compound, space group, case, method, remark, result, measured
2H-AlN, -, -1% uniaxial strain along [0001], DFT-PBE, -, CBM effective mass 0.30 m_e, -
TiSiO4, "Cmmm, orthorhombic", -, rigid-ion Morse (force field), without LO-TO splitting, highest Γ-point phonon frequency 953 cm⁻¹, -
SiGe2C, "P3m1, trigonal", -, PET-OMAD-S (machine-learned potential), doubtful: it includes the strain energy of another functional's geometry, E_f 0.56 eV/atom, -
CuSn3O4, "P4mm, tetragonal", -, rev-vdW-DF2, -, average volume per atom 16.7 Å3/atom, -
SrGeS3, "R32, rhombohedral", -, DFT (r2SCAN), -, calculated lowest direct band-gap energy E_dir 0.586 eV, -
Pb3Si5Ge8, Pmm2, on the lattice of Sn3Si5Ge8, DFT-PBE, -, average nearest-neighbor distance ⟨dNN⟩ 2.482 Å; mean distance d_avg of the 4 nearest atoms from the Pb site 2.670 Å, -
Chevrel-phase NaMo6Se8, -, at 2 GPa, DFT-PBEsol, -, average volume per atom 19.6 Å3/atom, "NaMo6Se8 (R-3) at ambient pressure: volume = 20.66 Å³/atom (300 K, diffraction)"
ordered MoS0.5Se0.75Te0.75, "Pm, monoclinic", -, PBE+D3(BJ), -, E_f -0.48 eV/atom, -
CdMgSSe, P3m1, -, DFT-PBEsol, -, min. optical phonon freq. at Γ (imag. as negative) 54.80 cm⁻¹, -
WS3, "Pm-3m, cubic", -, LDA (VWN), doubtful: it includes the strain energy of another functional's geometry, total energy with respect to the P4/nmm structure 7.74 meV per atom, -
Ni6Si2Ge, "P-6, hexagonal", at 10 GPa, DFT (LDA), -, average volume per atom 10.2 Å3/atom, -
CdIn2SiO6, "P-6m2, hexagonal", on the lattice of CdIn2GeO6, DFT-PBEsol, -, calculated band-gap energy 0.00 eV, -
SnSi3, P3m1, -0.8% biaxial strain in the (0001) plane, DFT-PBE, -, εzz (z normal to the (0001) plane) 0.282 %, -
LaPbAlTiO6, "P4_2/mmc, tetragonal", -, DFT (r2SCAN), -, a-axis length 5.445 Å; c-axis length 7.788 Å; ρ_calc 7.436 g cm⁻³; average nearest-neighbor distance ⟨dNN⟩ 2.081 Å; shortest Ti–neighbor distance in the first coordination shell 1.944 Å; distance from Ti to its farthest first-shell neighbor 1.947 Å, -
Cu2InScO4, "P-3m1, trigonal", on the lattice of Cu2InAlO4, HSEsol, -, calculated band-gap energy 2.31 eV, -
NiSc, "Pm-3m, cubic", +1.5% biaxial strain in the (001) plane, DFT (LDA), -, Fermi velocity averaged over the Fermi surface 6.134 10⁵ m/s; E_strain 3.671 meV per atom; ⟨σ∥⟩ (tension positive) 2.748 GPa, -
KMgAs, "P4/nmm, tetragonal", -, PW91, -, min. optical phonon freq. at Γ (imag. as negative) 92.36 cm⁻¹, -
KBiZr2O6, "C2/m, monoclinic", -0.75% biaxial strain in the (010) plane, MACE-MPA-0 (machine-learned potential), -, E_strain 1.045 meV per atom; ⟨σ∥⟩ (tension positive) -1.173 GPa, -
LiMnSnO4, "Imma, orthorhombic", -, DFT (r2SCAN), -, largest local magnetic moment (spin contribution) 3.750 Bohr magnetons, -
cubic LaAlO3, "Pm-3m, cubic", +1.5% uniaxial strain along [110], PBE+D3, -, hole eff. mass (directional harmonic avg.) 0.913 m_e; E_strain 2.585 meV per atom; axial stress under uniaxial loading (tensile positive) 5.046 GPa, -
NiMn, "R-3m, rhombohedral", +1.5% biaxial strain in the (0001) plane, MEAM (force field), -, E_strain 4.536 meV per atom; ⟨σ∥⟩ (tension positive) 3.988 GPa, -
zinc-blende ZnSe, -, -, SevenNet-0+D3(BJ) (machine-learned potential), -, modulus of rigidity (Hill average) 22.47 GPa; Young's modulus (Voigt–Reuss–Hill average) 60.47 GPa; total energy per atom referenced to the wurtzite (B4) structure -4.11 meV per atom; Hill-averaged Poisson ratio 0.346; longitudinal sound speed in the polycrystalline material 4.252 km/s; shear sound speed (polycrystalline) 2.064 km/s, "shear modulus = 29.1 GPa, Young's modulus = 70.3 GPa, Poisson's ratio = 0.28 (zinc blende), longitudinal speed of sound = 4.27 km/s (298 K), transverse speed of sound = 2.46 km/s"
CuGaTe2, I41/amd, -, DFT (r2SCAN), -, calculated band-gap energy 0.00 eV, CuGaTe2 (I-42d): band gap = 1.24 eV (at about 300 K)
Ga4PAs3, I-42m, -4.5% biaxial strain in the (001) plane, TASK, -, hole eff. mass (directional harmonic avg.) 0.177 m_e, -